Simulation summary

Ba2TiSeS3 (Immm, No. 71) / HSE06 hybrid DFT / calculated band gap 0.40 eV
GaCrSbO6 (P42nm, No. 102) / HSE06 hybrid DFT / calculated band gap 2.18 eV
intermetallic Pd3CuZn4 (P4/mmm, No. 123) / r2SCAN meta-GGA / calculated band gap 0.00 eV
K2U2ZrS6 (potassium uranium zirconium sulfide) (C2/m, No. 12) / HSE06 hybrid DFT / calculated band gap 0.24 eV
CuInUSe3 (copper indium uranium selenide) (Cmcm, No. 63) / HSE06 hybrid DFT / calculated band gap 1.25 eV
FrRb2SiF7 (P4/mbm, No. 127) / HSE06 hybrid DFT / calculated band gap 7.23 eV
intermetallic La2Pd3Zn5 (Ibam, No. 72) / r2SCAN meta-GGA / calculated band gap 0.00 eV
NaTlUBr6 (P-31c) / r2SCAN+U / calculated band gap 1.59 eV
Na2LaTcN4 (sodium lanthanum technetium nitride) (Pmn21, No. 31) / HSE06 hybrid DFT / calculated band gap 3.04 eV
Ba3Sc2Cr2As2O5 (I4/mmm, No. 139) / HSE06 hybrid DFT / calculated band gap 0.00 eV
Ru2GeSi (P4/mmm) / HSE06 hybrid DFT / calculated band gap 0.00 eV [measured: RuSi0.5Ge0.5 (alloy, P213): band gap = 0.2 eV (electrical transport)]
Fr2RbV3F12 (francium rubidium vanadium fluoride) (R-3, No. 148) / HSE06 hybrid DFT / calculated band gap 3.35 eV
PtS2Cl8 (P21/c, No. 14) / HSE06 hybrid DFT / calculated band gap 2.97 eV
Ba2AgTaO6 (barium silver tantalum oxide) (Fm-3m, No. 225) / r2SCAN meta-GGA / calculated band gap 0.63 eV
Y2Pt5Si2 (yttrium platinum silicide) (P4/mmm, No. 123) / r2SCAN meta-GGA / calculated band gap 0.00 eV
ThVO4Cl (C2/m, No. 12) / r2SCAN meta-GGA / calculated band gap 3.08 eV
NaFeTiTe3 (P-1) / HSE06 hybrid DFT / calculated band gap 0.71 eV
Cs3Pb2F7 (cesium lead fluoride) (I4/mmm, No. 139) / r2SCAN meta-GGA / calculated band gap 3.56 eV
Zn2InPN4 (Pmn21, No. 31) / GW (G₀W₀@r2SCAN) / calculated band gap 2.98 eV
CoMn3N4 (cobalt manganese nitride) (I-42m, No. 121) / HSE06 hybrid DFT / calculated band gap 0.00 eV
YMn2CP (Cmcm, No. 63) / r2SCAN meta-GGA / calculated band gap 0.00 eV
Zn4P6N12Se (I-43m, No. 217) / GW (G₀W₀@r2SCAN) / calculated band gap 6.25 eV
Ba3(VO)2(PO4)4 (P-1, No. 2) / HSE06 hybrid DFT / calculated band gap 3.22 eV
C18H20N2Se2 (P-1) / HSE06 hybrid DFT / calculated band gap 3.06 eV
Sr3SiO (Pnma, No. 62) / GW (G₀W₀@r2SCAN) / calculated band gap 0.94 eV [measured: band gap = 0.84 eV (powder, diffuse reflectance)]
Cs5RbF6 (C2/m) / HSE06 hybrid DFT / calculated band gap 7.29 eV
KAg2F4 (potassium silver fluoride) (C2/c, No. 15) / HSE06 hybrid DFT / calculated band gap 1.71 eV
intermetallic HfZr2Pt (P4/mmm, No. 123) / r2SCAN meta-GGA / calculated band gap 0.00 eV
NbPCl10 (P-1, No. 2) / HSE06 hybrid DFT / calculated band gap 3.37 eV
anhydrite III (CaSO4) (P6222, No. 180) / HSE06 hybrid DFT / calculated band gap 7.60 eV
C6H6AgNO4 (P21/c, No. 14) / r2SCAN+rVV10 / calculated band gap 1.99 eV
CsRh5Se8 (C2/m) / HSE06 hybrid DFT / calculated band gap 0.81 eV